{"compound": "tetragonal TbMn4Co5Ge4", "space_group": "I4/mcm, #140", "method": "DFT-PBE", "formation enthalpy [eV per atom]": -0.2}
{"compound": "orthorhombic In2GaNSb2", "space_group": "Imm2, #44", "method": "PET-OMat-S (machine-learned potential)", "remark": "doubtful: it relaxed to a cell whose proportions differ from the given one's by over 8%", "formation enthalpy [eV per atom]": 0.1}
{"compound": "trigonal MgCu5O6", "space_group": "P3m1, #156", "method": "BLYP", "remark": "doubtful: it includes the strain energy of another functional's geometry", "formation enthalpy [eV per atom]": -0.9}
{"compound": "trigonal InBiSe", "space_group": "P3m1, #156", "method": "PBE+D3", "remark": "doubtful: it includes the strain energy of another functional's geometry", "formation enthalpy [eV per atom]": -0.2}
{"compound": "Co11Pd3", "space_group": "P3m1", "method": "DFT-PBE", "remark": "doubtful: it includes the strain energy of another functional's geometry", "formation enthalpy [eV per atom]": 0.1}
{"compound": "orthorhombic GeZrS3O", "space_group": "Amm2, #38", "method": "DFT (LDA)", "remark": "doubtful: it includes the strain energy of another functional's geometry", "formation enthalpy [eV per atom]": -1.2}
{"compound": "trigonal LiPbCrF6", "space_group": "P-31c, #163", "method": "PBE+U", "formation enthalpy [eV per atom]": -3.0}
{"compound": "monoclinic Al2SbBr", "space_group": "Cm, #8", "method": "PBE+D3(BJ)", "formation enthalpy [eV per atom]": -0.2}
{"compound": "rhombohedral BaCaF2Br2", "space_group": "R3m, #160", "method": "DFT-PBEsol", "formation enthalpy [eV per atom]": -3.0}
{"compound": "trigonal Li3Bi2PS6", "space_group": "P-3m1, #164", "method": "DFT (LDA)", "remark": "doubtful: it includes the strain energy of another functional's geometry", "formation enthalpy [eV per atom]": -0.7}
{"compound": "trigonal SnSi7C8", "space_group": "P3m1, #156", "method": "DFT-PBE", "remark": "doubtful: it includes the strain energy of another functional's geometry", "formation enthalpy [eV per atom]": 0.0}
{"compound": "monoclinic Y5LuTa2O14", "space_group": "C2/m, #12", "method": "DFT-PBEsol", "formation enthalpy [eV per atom]": -3.5}
{"compound": "orthorhombic BaSnTi2O6", "space_group": "Amm2, #38", "method": "DFT-PBE", "formation enthalpy [eV per atom]": -2.7}
{"compound": "trigonal In2GaSb3", "space_group": "P-3m1, #164", "method": "DFT-PBEsol", "formation enthalpy [eV per atom]": 0.0}
{"compound": "monoclinic HfZrS4", "space_group": "P2_1/m, #11", "method": "DFT-PBEsol", "formation enthalpy [eV per atom]": -1.6}
{"compound": "monoclinic HfVO4", "space_group": "P2_1, #4", "method": "DFT (LDA)", "remark": "doubtful", "formation enthalpy [eV per atom]": -3.3}
{"compound": "Ni2OS", "space_group": "P3m1", "method": "DFT-PBEsol", "formation enthalpy [eV per atom]": -0.5}
{"compound": "rhombohedral AuPO2", "space_group": "R-3m, #166", "method": "DFT-r2SCAN", "remark": "doubtful: it includes the strain energy of another functional's geometry", "formation enthalpy [eV per atom]": -0.2}
{"compound": "hexagonal Ag2BiSn", "space_group": "P-6m2, #187", "method": "PET-MAD-S 1.6 (machine-learned potential)", "formation enthalpy [eV per atom]": 0.2}
{"compound": "trigonal B3AlN2As2", "space_group": "P3m1, #156", "method": "AM05", "remark": "doubtful: it includes the strain energy of another functional's geometry", "formation enthalpy [eV per atom]": -0.1}
{"compound": "trigonal Zn2TeSe", "space_group": "P3m1, #156", "method": "DFT-PBE", "formation enthalpy [eV per atom]": -0.6}
{"compound": "orthorhombic AgCu5Sb2", "space_group": "Amm2, #38", "method": "DFT-PBEsol", "remark": "doubtful: it relaxed to a cell whose proportions differ from the given one's by over 8%", "formation enthalpy [eV per atom]": 0.1}
{"compound": "LiNbO3-type magnesium titanium trioxide", "method": "DFT-PBE", "formation enthalpy [eV per atom]": -3.0, "experiment": "MgTiO3 (R-3): formation enthalpy = -1570 kJ/mol (298 K, Kubaschewski's thermochemical tables)"}
{"compound": "trigonal HfZrTiO6", "space_group": "P3m1, #156", "method": "DFT-PBE", "formation enthalpy [eV per atom]": -3.2}
{"compound": "rhombohedral MgHgSeTe", "space_group": "R3m, #160", "method": "DFT-PBEsol", "formation enthalpy [eV per atom]": -0.5}
{"compound": "tetragonal Rb5Sr2Bi3", "space_group": "I4/mmm, #139", "method": "r2SCAN+rVV10", "remark": "doubtful: it includes the strain energy of another functional's geometry", "formation enthalpy [eV per atom]": -0.7}
{"compound": "tetragonal Cu2NI", "space_group": "I-4m2, #119", "method": "r2SCAN+D3(BJ)", "remark": "doubtful: it includes the strain energy of another functional's geometry", "formation enthalpy [eV per atom]": 0.3}
{"compound": "tetragonal CaSnHf2O6", "space_group": "P4/mmm, #123", "method": "DFT-PBEsol", "formation enthalpy [eV per atom]": -2.9}
{"compound": "tetragonal NaAgB2Se4", "space_group": "I422, #97", "method": "PET-OMat-S (machine-learned potential)", "formation enthalpy [eV per atom]": -0.2}
{"compound": "Fe3Rh3AsP2", "space_group": "Pm", "method": "DFT-PBE", "formation enthalpy [eV per atom]": -0.4}
{"compound": "cubic barium aluminum niobate (Ba2AlNbO6)", "space_group": "Fm-3m, #225", "method": "r2SCAN+rVV10", "formation enthalpy [eV per atom]": -3.3}
{"compound": "hexagonal PdNi5", "space_group": "P-6m2, #187", "method": "revPBE", "remark": "doubtful: it includes the strain energy of another functional's geometry", "formation enthalpy [eV per atom]": 0.1}